PBE gives ErFe4Sb12 (Im-3) a volume of 22.6 Å³/atom.
PBE gives CuGeO2 (P4/nmm) a volume of 14.6 Å³/atom.
PET-OMat-S (machine-learned potential) gives Co3Cu (P-3m1) a volume of 11.1 Å³/atom.
PBE gives Sn2Si4C5Ge (P3m1) a volume of 14.0 Å³/atom.
PBEsol gives aluminum nitride (AlN) a volume of 10.5 Å³/atom. When it is measured, the volume is 10.43 Å³/atom (diffraction).
PBE predicts that titanium molybdenum nickel silicide (TiMo2NiSi4) (Pm) has a volume of 13.8 Å³/atom.
PET-OMat-S+D3(BJ) (machine-learned potential) predicts that yttrium scandium nitride (YSc2N3) (C2/m) has a volume of 12.3 Å³/atom.
PBE predicts that Hf2TiSiO8 (I-4m2) has a volume of 11.7 Å³/atom.
PBEsol gives Cu3Mn3AsSb2 (P3m1) a volume of 17.1 Å³/atom.
PBE predicts that copper gold chloride (Cu2AuCl3) (P-3m1) has a volume of 18.6 Å³/atom.
PBE gives scandium gallium aluminum oxide (ScGa2AlO6) (R3) (ordered R3 structure with 50% unlike-atom pairs) a volume of 10.1 Å³/atom.
Buckingham (force field) gives titania (TiO2) (P3121) a volume of 21.4 Å³/atom. Experimentally, TiO2 (P42/mnm) has a volume of 10.39 Å³/atom (diffraction).
GFN1-xTB (tight binding) predicts that Si2GeSn (P-4m2) has a volume of 24.9 Å³/atom.
PBE gives sodium lutetium sulfide (NaLuS2) (R-3m) a volume of 22.0 Å³/atom. In the lab, it shows a volume of 21.49 Å³/atom (293 K, diffraction).
Stillinger-Weber (force field) predicts that Cd6SSe5 (P3m1) has a volume of 27.2 Å³/atom.
rev-vdW-DF2 predicts that SnTiMoTe6 (Cm) has a volume of 27.4 Å³/atom.